W₃S₄Se₂ (Cm), sheet, thickness of 2 layers | optB88-vdW (remark: doubtful) | electron affinity 3.59 eV
VO₂, (001) film, ~7 Å thick | LDA | density of states within about 0.2 eV of the Fermi level 0.544 states/eV per atom | spin polarisation near the Fermi level 63.91 % | largest spin moment on one atom 0.904 μB
NiS (P4₂/mmc), neutral vacancy on the Ni sublattice, S-rich case, periodic cell with 32 atoms | LAK (remark: doubtful: it includes the strain energy of another functional's geometry) | formation energy 1.31 eV
Al₂NiCo (P4/mmm) | SevenNet-0 (machine-learned potential) | volume 11.9 Å³ per atom
alpha-Al₃Y | PW91 | density of states within about 0.4 eV of the Fermi level 0.336 states/eV per atom
AlN, neutral vacancy on the Al sublattice, periodic cell with 36 atoms | r2SCAN | net spin moment of the cell 3 μB
Al₄Te₂SeS (P3m1) | r²SCAN+D3(BJ) | calculated widest gap near the Fermi level 1.157 eV | calculated gap between filled and empty levels 1.157 eV
Ta₂O₅ (010) (Cmmm), slab thickness = 13.1 Å | optB88-vdW | calculated band gap 0.97 eV; vs experimental value: Ta2O5 (phase not stated): band gap = 4.0 eV (n-type)
CrMnAlSb (P21) | PBE | shortest distance between two atoms 2.512 Å
YScO₃ (C2/m) | PBEsol | formation energy -3.59 eV per atom
GeSi2N4 (Pm), neutral N vacancy (site 5 of 8), 28-atom cell | PBE | mean outward shift of the defect site's first shell of neighbours -0.041 Å | largest shift of a host atom 0.074 Å
GaAlN2 (P4/mmm) | PBE+D3(BJ) | calculated smallest direct gap 2.255 eV
Zn₂CaAs₂ (10-11) (P-3m1), slab thickness = 9.7 Å | revPBE+D3(BJ) | surface energy 1.39 J/m²
Sb₂S₃ (R-3m), sheet, 1 layer thick | PBE+D3 | ionization energy 6.02 eV
Ta₃ZrHf₂N₆ (P3m1), O at the N position (site 6 of 6), 1-in-24 replacement | PBEsol | substitution energy -0.67 eV
CdS (I-4m2), Hg at the Cd position, +2% (001) epitaxial strain, dopant fraction 1/16 | r²SCAN+D3(BJ)+SOC | calculated widest gap near the Fermi level 1.239 eV | calculated gap between filled and empty levels 1.239 eV; vs experimental value: undoped CdS (P63mc): band gap = 2.5 eV (298 K)
MgZnSnGeO6 (R3) | PBEsol | formation energy -1.93 eV per atom
LuNi4As2 (P42/mnm), (001) surface, 9.3 Å film | PBEsol | surface energy 1.82 J/m²
ZrN (Immm) | WC | density of states within about 0.4 eV of the Fermi level 0.325 states/eV per atom
C15 Mo₂Zr, neutral vacancy on the Zr sublattice, Mo-rich case, periodic cell with 24 atoms | PBE | formation energy 5.00 eV
Mg3CdZn2S6 (C2) | PBEsol | formation energy -1.07 eV per atom
TiSiC₂ (P3m1) | r2SCAN (remark: doubtful: it includes the strain energy of another functional's geometry) | formation energy -0.26 eV per atom
β-Ga₂O₃ (100) (C2/m), slab thickness = 11.8 Å | HSE06@PBE | electron affinity 4.13 eV; vs experimental value: electron affinity = 4 eV (single crystal, (100) face, photoemission spectroscopy)
Ga₃PdLa (I-4m2) | PBE | density of states within about 0.2 eV of the Fermi level 0.389 states/eV per atom